Calculated properties

formula & space group & case & functional & remark & result & experiment \\
\hline
NaLiNb2O6 & R3 & -1% uniaxial strain along [0001] & PET-OMAD-S+D3(BJ) (machine-learned potential) & - & V/N 11.0 Å³/atom & - \\
AlBiO$_3$ & R32 & - & MACE-MPA-0 (machine-learned potential) & - & lowest zone-centre optic mode frequency (negative when imaginary) 53.47 1/cm & - \\
Hf2W2N5 & C2/m & - & LDA & - & V/N 11.0 Å³/atom & - \\
Ni$_2$GeSi & Pmn2$_1$ & +2% biaxial strain in the (010) plane, other dimensions held & PBE & - & D(E) averaged from about 0.2 eV below to about 0.2 eV above E$_F$ 0.288 states/eV per atom & - \\
AlInN$_2$ & P$\bar{4}$m2 & - & PBE+D3(BJ) & - & electron effective mass 0.16 mₑ & - \\
ZnMg$_5$Se$_6$ & C2/m & - & MACE-MPA-0 (machine-learned potential) & - & V/N 20.6 Å³/atom & - \\
RbAgBi2O4 & C2 & on the lattice of RbKBi2O4 & HSE06@PBE & - & computed minimum direct energy gap 2.481 eV & - \\
Ti$_3$Sr$_2$BaO$_9$ & P4/mmm & - & PBEsol & - & electron effective mass 0.55 mₑ & - \\
InGaSb$_2$ & C2/m & - & PBEsol & - & D(E) averaged from about 0.2 eV below to about 0.2 eV above E$_F$ 0.419 states/eV per atom; mean Fermi velocity ⟨v$_F$⟩ 9.537 10⁵ m/s & - \\
defect chalcopyrite mercury selenogallate & - & +1.5% uniaxial strain along [001] & PBE & - & electron effective mass 0.11 mₑ & - \\
AlPt & P$\bar{6}$m2 & - & PBEsol & - & D$_{calc}$ 12.47 g/cm3; average distance from each atom to its closest neighbor 2.605 Å; cell length a 2.940 Å; c lattice constant 3.951 Å; mean bond length between the Pt site and its 12 nearest neighbours 2.772 Å & AlPt (P213): density 12.8 g/cm³ (X-ray) \\
InB$_3$N$_4$ & Imm2 & - & r2SCAN+D3(BJ) & - & D$_{calc}$ 3.698 g/cm3; average distance from each atom to its closest neighbor 1.519 Å; cell length a 2.677 Å; b-axis length 13.36 Å; c lattice constant 5.104 Å; mean bond length between the In site and its 3 nearest neighbours 1.878 Å & - \\
Au4NiIn2Sn & Pmm2 & - & PBE & doubtful & D(E) averaged from about 0.2 eV below to about 0.2 eV above E$_F$ 0.510 states/eV per atom & - \\
In2GaAl2N5 & R3m & -2.4% biaxial strain in the (0001) plane & PBEsol & - & computed bandgap 0.61 eV & - \\
Pd$_4$Mn$_3$O$_6$F$_6$ & I$\bar{4}$3m & - & PBE+U & - & total magnetic moment per atom 0.41 μ_B/atom & - \\
Ca$_3$CTe & Pm$\bar{3}$m & - & rSCAN & - & computed bandgap 0.00 eV & - \\
HfZrTa2Te8 & P2/m & -2.4% uniaxial strain along [010] & LDA & - & D(E) averaged from about 0.4 eV below to about 0.4 eV above E$_F$ 0.475 states/eV per atom & - \\
MgZnO2 & R-3m & - & HSE06@PBE & - & computed bandgap 4.46 eV & MgZnO2 (alloy, P63mc): band gap 4.5 eV (film) \\
boron nitride & Fmm2 & -3% uniaxial strain along [010] & rev-vdW-DF2 & - & lowest zone-centre optic mode frequency (negative when imaginary) 737.3 1/cm & - \\
Sn$_2$SSe$_3$ & - & 2D form & r2SCAN & doubtful: the cells may differ in a second way, such as a distortion that only some of them made, so their differences needn't come from the stated change & ionization potential (IP) 6.49 eV & - \\
In3TeSeS & Cm, #8 & at 4.5 GPa & r2SCAN+D3(BJ) & - & maximum first-shell In–neighbour separation r$_{max}$ 2.774 Å; ΔV/V$_0$ -12.54 % & - \\
Sc$_2$SbAsSe$_3$Te$_3$ & - & 2D form & PBEsol & - & average distance from each atom to its closest neighbor 2.707 Å; thickness d from the bottommost to the topmost atom 6.889 Å; cell length a 3.988 Å; b-axis length 6.915 Å; mean bond length between the Sc site and its 4 nearest neighbours 2.774 Å & - \\
Ge6SSe2Te3 & C2 & -1% biaxial strain in the (001) plane & MACE-MPA-0 (machine-learned potential) & - & energy relative to the unstrained structure 0.686 meV atom⁻¹; half-trace of the in-plane stress tensor (compression negative) -0.435 GPa & - \\
Zr$_2$HfSiO$_8$ & Pmm2 & on the lattice of HfZr2TiO8 & PBE & - & electron effective mass 0.38 mₑ & - \\
Hg$_2$Cd$_2$S$_2$TeSe & Pm & - & LAK & - & computed bandgap 0.00 eV & - \\
Sn$_4$S$_2$SeTe & Pm & -1% biaxial strain in the (001) plane & rev-vdW-DF2 & - & energy relative to the unstrained structure 1.477 meV atom⁻¹; half-trace of the in-plane stress tensor (compression negative) -0.833 GPa & - \\
BiAgRbCsCl$_6$ & F$\bar{4}$3m & - & PBEsol & - & V/N 30.2 Å³/atom & - \\
Al$_8$EuLa & Cmmm & - & PET-OMat-S (machine-learned potential) & - & lowest zone-centre optic mode frequency (negative when imaginary) 66.98 1/cm & - \\
HgFe$_4$Mn$_2$Ge & R$\bar{3}$m & - & r2SCAN & not the ground state & D(E) averaged from about 0.2 eV below to about 0.2 eV above E$_F$ 1.014 states/eV per atom; spin polarization near the Fermi level -50.86 %; highest spin magnetic moment among all atomic sites 2.904 Bohr magnetons & - \\
gallium monosulfide & - & 2D form & r2SCAN & - & ionization potential (IP) 6.47 eV & - \\
Co$_{11}$Rh & Pmm2 & +4.5% biaxial strain in the (100) plane & PBEsol & - & cell length a 2.422 Å; b-axis length 12.52 Å; c lattice constant 4.482 Å; D$_{calc}$ 9.181 g/cm3; average distance from each atom to its closest neighbor 2.422 Å; min. Rh–1NN distance 2.422 Å & - \\
AlInSc$_2$N$_4$ & C2/m & +2.4% uniaxial strain along [100] & PET-OMat-S (machine-learned potential) & without LO-TO splitting & highest optical phonon frequency at Γ 626 1/cm & - \\